DFT results

rhombohedral Sc3HfRu8 in R3m, No. 160 was studied in DFT (LDA), where its average DOS within approximately ±0.4 eV of the Fermi level equals 0.987 states/eV per atom. Within PBE0@PBE, InBN2 in R3m is found to have a calculated minimum direct band gap of 2.450 eV. Within DFT (PBEsol), rhombohedral Li2NbBiO6 in R3, No. 146 (R3 site ordering, fraction of unlike pairs = 40%) is found to have a relative energy taking the R3 atomic ordering with 70% unlike-species pairs as zero of 75.89 meV/atom. Fe3CoTe4 in P-4m2 (-3% biaxial strain in the (001) plane) was studied in rev-vdW-DF2, where its lattice constant a equals 3.571 Å, its cell parameter along the c axis equals 12.96 Å, its ρ_calc equals 7.402 g/cc, its average nearest-neighbor distance equals 2.528 Å, its min. Te–1NN distance equals 2.506 Å and its distance from Te to its farthest first-shell neighbor equals 2.576 Å. rhombohedral Zr2V3Fe in R-3m, No. 166 was studied in DFT (PBEsol), where its lattice constant a equals 5.163 Å, its cell parameter along the c axis equals 11.95 Å, its ρ_calc equals 7.064 g/cc and its average nearest-neighbor distance equals 2.621 Å. Within DFT (PBE), trigonal MgZn2O3 in P3m1, No. 156 (same cell size and shape as CdZn2O3) is found to have a calculated bandgap energy of 1.14 eV. Experiment gives MgZn2O3 (alloy, P63mc) a band gap of 3.99 eV (film, optical transmission). CrFeO3 in R32 (+0.75% biaxial strain in the (11-20) plane) was studied in PW91, where its net magnetic moment μ equals 0.00 μB per atom. orthorhombic Ta2O5 in Pmmn, No. 59 ((001)-plane biaxial strain: -2.4%) was studied in DFT (PBEsol), where its lattice constant a equals 3.753 Å, its b-axis lattice constant equals 12.70 Å, its cell parameter along the c axis equals 3.930 Å, its ρ_calc equals 7.833 g/cc, its average nearest-neighbor distance equals 1.871 Å and its min. Ta–1NN distance equals 1.831 Å. Measurements on unstrained Ta2O5 (α, tetragonal) find a density of 8.53 g/cm³ (X-ray).